First-principles data

Ti4Zn3 in P6/mmm was studied in hybrid DFT (HSE06), where its electronic DOS in a window of about ±0.2 eV centered on the Fermi energy equals 0.914 states/eV per atom.
CaO3 in Aea2 (+1.5% biaxial strain in the (001) plane) was studied in HSE06+BSE, where its lowest direct exciton binding energy equals 2.368 eV.
TaV$_{2}$Si$_{6}$ (tantalum vanadium silicide) in C222 was studied in MACE-MPA-0 (machine-learned potential), where its volume per atom equals 13 Å^3/atom.
Within DFT (LDA), GaAlPAs in R3m is found to have a theoretical minimum direct band gap of 1.220 eV.
Within rev-vdW-DF2, ZnAl$_{2}$SnO$_{6}$ (zinc aluminum tin oxide) in P$\bar{3}$m1 is found to have an enthalpy of formation of -2.3 eV/atom.
Within SCAN+rVV10, Hf$_{3}$TaBi$_{2}$P$_{2}$ (hafnium tantalum bismuth phosphide) in P3m1 is found to have an electronic DOS in a window of about ±0.2 eV centered on the Fermi energy of 0.301 states/eV per atom.
Ba$_{3}$MgC$_{4}$N$_{8}$ in R$\bar{3}$m was studied in DFT (r2SCAN), where its volume per atom equals 17 Å^3/atom.
Within hybrid DFT (HSE06), RhPdAs in F-43m is found to have an electronic DOS in a window of about ±0.2 eV centered on the Fermi energy of 0.402 states/eV per atom and an average Fermi velocity of 5.723 10⁵ m/s.
LiAuH$_{2}$ (lithium gold hydride) in R$\bar{3}$m (-3% uniaxial deformation along [11$\bar{2}$0]) was studied in vdW-DF2 (remark: without LO-TO splitting), where its highest optical phonon frequency at Γ equals 1904 cm^-1.
Within DFT (r2SCAN), Cu2CdSnS2Se2 in C2 (-0.75% biaxial strain in the (001) plane) (remark: without LO-TO splitting) is found to have a highest optical phonon frequency at Γ of 329 cm^-1.
LiRhS2 in P-3m1 was studied in DFT-PBEsol (remark: without LO-TO splitting), where its highest optical phonon frequency at Γ equals 337 cm^-1.
Within hybrid DFT (HSE06), OsP4 in C2221 is found to have a theoretical minimum direct band gap of 1.799 eV. As measured, OsP4 (h, triclinic, P-1) has a band gap of 0.6 eV (powder, 450 to 500 K, thermal gap, twice the resistivity activation energy, resistivity vs temperature).
Within r²SCAN+D3(BJ), Cs$_{2}$SnBrCl$_{3}$I$_{2}$ in Fmm2 ((100)-plane biaxial strain: +3%) is found to have a volume per atom of 37 Å^3/atom.
Within DFT-PBEsol, MgAg$_{2}$SnS$_{4}$ (magnesium silver tin sulfide) in I$\bar{4}$ is found to have a bulk elastic modulus of 61 GPa.
LaCu2Zn2 in I4/mmm (+2% biaxial strain in the (110) plane) was studied in hybrid DFT (HSE06), where its theoretical VBM–CBM gap equals 0.0 eV.
Within DFT (LDA), YMnSi in P4/nmm (on the lattice of LaMnSi) is found to have an electronic DOS in a window of about ±0.2 eV centered on the Fermi energy of 0.735 states/eV per atom, a spin polarisation of the electronic states near the Fermi level of -53.90 % and a largest local spin magnetic moment μ$_{spin}$ of 1.993 μB.
HfNbAsP in P$\bar{6}$m2 was studied in DFT (LDA), where its electronic DOS in a window of about ±0.2 eV centered on the Fermi energy equals 0.449 states/eV per atom.
Within r²SCAN+D3(BJ), SiS$_{2}$ in P4$_{2}$/nmc is found to have a theoretical density of 2.465 g/cm3, a mean nearest-neighbour (NN) spacing of 2.145 Å, an a of 3.355 Å, a c-axis length of 11.04 Å and a mean Si-site bond distance (CN = 4) of 2.145 Å. When SiS2 (orthorhombic, Ibam) is measured, the density is 2.04 g/cm³.
ThCr2Si2-type BaRh$_{2}$As$_{2}$ was studied in DFT-PBEsol, where its frequency of the lowest Γ-point optical mode (negative values denote imaginary frequencies) equals 84.09 cm^-1.
Ta$_{2}$Al$_{3}$ intermetallic in P4/m was studied in DFT (r2SCAN), where its enthalpy of formation equals -0.3 eV/atom. In the lab, Ta2Al3 (phase not stated) shows a formation enthalpy of -94.6 kJ/mol (298 K, Knudsen effusion mass spectrometry).
Sr3CaSO3 in Pm-3m was studied in MACE-MPA-0 (machine-learned potential) (remark: doubtful: the cell and its end members may not have kept one structure), where its energy of mixing ΔE$_{mix}$ (reference states: Sr$_{3}$CaO$_{4}$ and Sr$_{3}$CaS$_{4}$, both in space group Pm$\bar{3}$m) equals 245.9 meV/atom.
Within B3LYP+SOC, Gd2S3-type Y$_{2}$O$_{3}$ is found to have a theoretical VBM–CBM gap of 4.7 eV. In experiments on Y2O3 (Ia-3), the band gap is 5.6 eV (approximate).
Within HISS, ZrCoNiSi$_{2}$ (zirconium cobalt nickel silicide) in I$\bar{4}$m2 (-2% uniaxial deformation along [001]) is found to have a theoretical VBM–CBM gap of 0.0 eV.
Within hybrid DFT (HSE06), Pd5Cd in Cmmm is found to have a theoretical VBM–CBM gap of 0.0 eV.
hexagonal BN was studied in vdW-DF3-opt2 (remark: doubtful: the differences between the cells may be largely numerical noise or rounding; without LO-TO splitting), where its highest optical phonon frequency at Γ equals 1347 cm^-1. Measurements on it find a highest zone-centre phonon of 1366 cm⁻¹ (hexagonal, AA' stacking, Raman spectroscopy).
Within WC, orthorhombic Al1 As3 Ga1 In2 P1 in Pmm2 (remark: doubtful: it includes the strain energy of another functional's geometry) is found to have an energy of mixing ΔE$_{mix}$ (reference states: GaAl$_{3}$PAs$_{3}$ and GaIn$_{3}$PAs$_{3}$, both in space group Pmm2) of 9.395 meV/atom.
Within DFT (r2SCAN), Heusler MnPd$_{2}$In ((001)-plane biaxial strain: -0.75%) is found to have a theoretical VBM–CBM gap of 0.0 eV.
BiPO$_{2}$F$_{6}$ in P$\bar{1}$ (lattice parameters set to SbPO$_{2}$F$_{6}$ values) was studied in SevenNet-l3i5+D3(BJ) (machine-learned potential), where its frequency of the lowest Γ-point optical mode (negative values denote imaginary frequencies) equals 29.80 cm^-1.
Within MACE-MPA-0 (machine-learned potential), CuSO$_{4}$ in I$\bar{4}$ (lattice parameters set to AgSO$_{4}$ values) (remark: doubtful: it relaxed to a cell whose proportions differ from the given one's by over 8%) is found to have a frequency of the lowest Γ-point optical mode (negative values denote imaginary frequencies) of 114.3 cm^-1.
Within PET-OMat-S (machine-learned potential), LaPdSb (lanthanum palladium antimonide) in F$\bar{4}$3m is found to have an enthalpy of formation of -1.1 eV/atom.
MgZnTe2 in I-42d was studied in DFT (r2SCAN) (remark: without LO-TO splitting), where its highest optical phonon frequency at Γ equals 260 cm^-1.
SrBaSe₂O₈ in R-3, #148 was studied in r²SCAN+D3(BJ) (remark: without LO-TO splitting), where its highest optical phonon frequency at Γ equals 895 cm^-1.